First-principles data

crystal	space group	case	functional	remark	result	lab value
rhombohedral YOF(0001) surface	No. 166	d_slab = 18.8 Å	LAK	doubtful: it includes the strain energy of another functional's geometry	surface formation energy 1.02 J/m2	-
trigonal Si2CGe(11-20) surface	No. 156	d_slab = 6.8 Å	PBEsol	doubtful: the gap is so narrow that the bands may be crossed or inverted	computed band gap 0.09 eV	-
trigonal Ta2AgCu3	No. 156	neutral copper-on-silver antisite defect (CuAg), supercell size: 24 atoms	r2SCAN	-	mean radial displacement of the defect's first coordination shell (positive outward) -0.035 Å; maximum host-atom displacement 0.102 Å	-
monoclinic W3S4Se2	No. 8	neutral tungsten vacancy defect (VW) (next to 5 S and 1 Se), supercell size: 27 atoms	r2SCAN0	-	computed largest Eg near the Fermi energy 0.671 eV; computed E_LUMO − E_HOMO 0.000 eV	-
trigonal LiCuClBr(11-20) surface	No. 156	d_slab = 9.7 Å	PET-MAD-S 1.6 (machine-learned potential)	-	surface formation energy 0.12 J/m2	-
monoclinic MnFeCl4	No. 12	2D sheet, layer count 2	LDA	-	workfunction 5.56 eV	-
tetragonal LiOH	No. 129	2D sheet, layer count 3	rev-vdW-DF2	-	cleavage energy 0.26 J/m2	-
TlAs	-	(110)-oriented slab, ~9 Å thick	PBEsol	-	computed direct band gap 0.260 eV	-
monoclinic La2Au6SnSiAl2	No. 12	-	PBE	-	mass density 10.91 g/cm^3; average nearest-neighbour interatomic distance 2.788 Å; unit-cell edge length a 11.10 Å; b-axis length 9.108 Å; lattice parameter c 5.857 Å; lattice angle β of the conventional cell 121.4 deg	-
trigonal VSe2	No. 164	selenium-site chlorine (Cl_Se), +1.5% biaxial strain in the (0001) plane, 1/16 doping	LDA	-	N(E) within ~0.4 eV of EF 0.685 states/eV per atom; spin polarisation in the vicinity of the Fermi level -7.06 %; highest spin moment of any atom 0.785 μB	-
BiSbTa2Se8	-	2D sheet	PET-MAD-S 1.6 (machine-learned potential)	-	formation energy from the elements -0.45 eV per atom	-
In2Se5	-	2D sheet	HSE06@PBE	-	computed band gap 1.97 eV	-
InAs	-	(110)-oriented slab, t ≈ 9 Å, outermost As atoms replaced with Sb	PBEsol	-	computed direct band gap 0.605 eV	-
brucite MgH2O2	-	2D sheet, layer count 5	r2SCAN+D4	-	computed band gap 4.17 eV	-
rhombohedral Ga2AlInO6	No. 146	neutral interstitial hydrogen (H_i), relative to the pure elements, supercell of 40 atoms	PBE	doubtful: it includes the strain energy of another functional's geometry	defect formation energy 2.21 eV	-
TiSiC2	P3m1	(11-20) surface, 9.7 Å film	PW91	-	E_vac − E_VBM 4.29 eV	-
rock-salt SrTe	Fm-3m	-	r2SCAN	-	unit-cell edge length a 6.703 Å; mass density 4.747 g/cm^3; average nearest-neighbour interatomic distance 3.351 Å; minimum nearest-neighbour distance 3.351 Å	a = 6.66 Å (NaCl type, 298 K), density = 4.83 g/cm³ (rock-salt)
trigonal Ca2SbCl(11-20) surface	No. 156	d_slab = 9.2 Å	PBE+D3	-	computed direct band gap 1.310 eV	-
monoclinic ordered Mg0.5Zn0.5O	No. 6	magnesium-site copper (CuMg) (site 3 of 3), 1 out of 6	revTPSS	doubtful: it includes the strain energy of another functional's geometry	energy of substitution 5.20 eV	-
AgI	I4/mmm	Te substituting for I, under -0.8% of biaxial strain in the (001) plane, 1 in 16	PBEsol	-	energy of substitution 1.02 eV	-
β-GaS	P63/mmc	sheet, 2 layers	LDA	-	computed direct band gap 2.068 eV	bulk GaS (P63/mmc): smallest direct gap = 2.92 eV (modulated reflectance at room temperature)
trigonal ordered GaTe0.5Se0.5	No. 164	2D sheet, layer count 4	HSE06@PBE	-	E_vac − E_VBM 5.05 eV	-
rhombohedral ordered KCl0.5I0.5(11-20) surface	No. 166	d_slab = 6.8 Å	HSE06@PBE	-	E_vac − E_VBM 6.00 eV	-
orthorhombic NaSi2N3(110) surface	No. 36	d_slab = 9.5 Å	HSE06@PBE	-	CBM depth below vacuum 1.08 eV	-